Calculated properties

PBEsol gives NiLaSi2 [R3m, No. 160] a V/N of 18 Å3/atom.
OFR2 gives SnInNb6 [Pm-3, No. 200] (-2% uniaxial strain along [001]) a near-Fermi-level density of states (DOS, window half-width ≈ 0.2 eV) of 1.424 states/eV per atom.
r2SCAN predicts that K2LiScI2Br4 [I4/m] (+1.5% biaxial strain in the (110) plane, other dimensions held) (remark: without LO-TO splitting) has a highest-frequency Γ mode without LO–TO splitting of 255 1/cm.
HSE06 predicts that ZnAgPt2 [P4/mmm, No. 123] (at 6 GPa) (remark: without LO-TO splitting) has a highest-frequency Γ mode without LO–TO splitting of 228 1/cm.
bond-order (force field) predicts that SC16 GaAs (+2.25% biaxial strain in the (111) plane) has a V/N of 21 Å3/atom. Measurements on unstrained GaAs (F-43m) find a volume of 22.59 Å³/atom (diffraction).
r2SCAN predicts that Ba2Y2LiAg3 [I4mm] (-1% uniaxial strain along [001]) has a near-Fermi-level density of states (DOS, window half-width ≈ 0.2 eV) of 0.875 states/eV per atom, an E_strained − E_unstrained of 0.350 meV/atom and a stress along the uniaxial loading direction (positive for tension) of -0.411 GPa.
HISS gives TiTa2N [P4/nmm] a calculated band-gap energy of 0.0 eV.
HSE06 predicts that TiTa4Mo [C2/m] has a heat of formation of 0.0 eV atom⁻¹.